First-principles data

tetragonal W2Ta (I4/mmm, no. 139) | DFT (r2SCAN) | ρ(300 K) 4.3 micro-ohm cm
silver, -1.5% biaxial strain in the (001) plane | CHGNet 0.3.0 (machine-learned potential) | atomic volume 17.8 Å^3/atom; vs measured: unstrained Ag (Fm-3m): volume 17.05 Å³/atom (293 K, diffraction)
tetragonal ordered Sc0.5In0.5N (P4/nmm, no. 129) | DFT (PBEsol) | incompressibility 195 GPa
trigonal TiAg (P-3m1, no. 164) | DFT (r2SCAN) | atomic volume 17.3 Å^3/atom; vs measured: TiAg (P4/mmm): volume 17.17 Å³/atom (diffraction)
zinc blende boron nitride, +2% biaxial strain in the (111) plane, other dimensions held | DFT (PBEsol) | nearest-neighbor distance averaged over all atoms 1.563 Å | shortest B–X distance (X in the first shell) 1.563 Å | distance from boron to the furthest atom in its first coordination sphere 1.589 Å
trigonal Au2CuIn (P3m1, no. 156), on the lattice of Au2AgIn | DFT (r2SCAN) | mean Fermi velocity ⟨vF⟩ 10.27 10⁵ m/s
platinum, at 3 GPa | DFT (PBE) | atomic volume 15.4 Å^3/atom; vs measured: Pt (Fm-3m) at ambient pressure: volume 15.09 Å³/atom (diffraction)
rhombohedral TaTiC2 (R-3m, no. 166) | DFT (PBEsol) (remark: without LO-TO splitting) | highest phonon wavenumber at q = 0 (without LO–TO splitting) 727 1/cm
rock salt titanium carbide (Fm-3m, no. 225) | DFT (PBEsol) | atomic volume 9.9 Å^3/atom; vs measured: volume 10.13 Å³/atom (diffraction)
ceria (CeO2) (Fm-3m), +1.5% biaxial strain in the (001) plane, other dimensions held | MS2 | calculated energy band gap 2.00 eV; vs measured: unstrained CeO2 (Fm-3m): band gap 3.19 eV
orthorhombic B3P2Sb (Imm2, no. 44) | DFT (PBEsol) (remark: without LO-TO splitting) | highest phonon wavenumber at q = 0 (without LO–TO splitting) 791 1/cm
Au (Fm-3m), -1% biaxial strain in the (001) plane | DFT (PBEsol) | density 19.27 g/cc | nearest-neighbor distance averaged over all atoms 2.858 Å | shortest Au–X distance (X in the first shell) 2.858 Å | distance from gold to the furthest atom in its first coordination sphere 2.899 Å | strain along the (001) plane normal 1.825 %; vs measured: unstrained Au (fcc, Fm-3m): density 19.28 g/cm³
delta-AuSn (P63/mmc) | DFT (PBEsol) | ρ(300 K) 11.0 micro-ohm cm; vs measured: resistivity 11.1 μΩ cm (298 K)
AlB2-type tantalum diboride | DFT (r2SCAN) | mean density of states in a window of roughly ±0.2 eV centred on EF 0.330 states/eV per atom | mean Fermi velocity ⟨vF⟩ 8.981 10⁵ m/s
hexagonal Hf3NbB8 (P6/mmm, no. 191) | DFT (PBEsol) | C33 452.5 GPa | C44 269.7 GPa | max. Γ phonon freq. (computed cell) 815.0 1/cm | mixing energy relative to HfB2 and NbB2 in the P6/mmm structure -0.260 meV atom⁻¹ | Poisson's ratio (Voigt–Reuss–Hill average) 0.158 | isotropic aggregate VP 7.602 km/s
BAlN2 (P3m1) | DFT-LDA | calculated min. direct gap 5.368 eV
hcp Hf (P63/mmc), +2% biaxial strain in the (0001) plane | DFT (PBEsol) | ρλ figure of merit for basal-plane transport 13.92 10⁻¹⁶ Ω m² | out-of-plane (c-axis) ρλ product 12.29 10⁻¹⁶ Ω m² | total energy per atom referenced to zero strain 11.24 meV atom⁻¹ | average of the two in-plane principal stresses (tension taken as positive) 4.055 GPa
AgAlTe2 (I-42d) | optB88-vdW | electron effective mass m* 0.10 mₑ
barium-I | DFT (PBEsol) | ρ(300 K) 30.3 micro-ohm cm; vs measured: resistivity 36 μΩ cm (293 K)
cubic MgPb3Se4 (Pm-3m, no. 221) | DFT (PBEsol) (remark: doubtful: the cell and its end members may not have kept one structure) | mixing energy relative to PbSe and MgSe in the Fm-3m structure 79.01 meV atom⁻¹
rock salt calcium selenide, at 6 GPa | DFT (r2SCAN) | orientationally averaged effective hole mass (harmonic average) 0.399 mₑ
rock salt zinc oxide | WC | energy difference ΔE with respect to the wurtzite phase 9.72 meV atom⁻¹
tetragonal Ir3Ag (P4/mmm, no. 123) | DFT (PBEsol) | ΘD (elastic) 361.4 K
gallium arsenide | DFT (PBEsol) | atomic volume 22.7 Å^3/atom; vs measured: volume 22.59 Å³/atom (diffraction)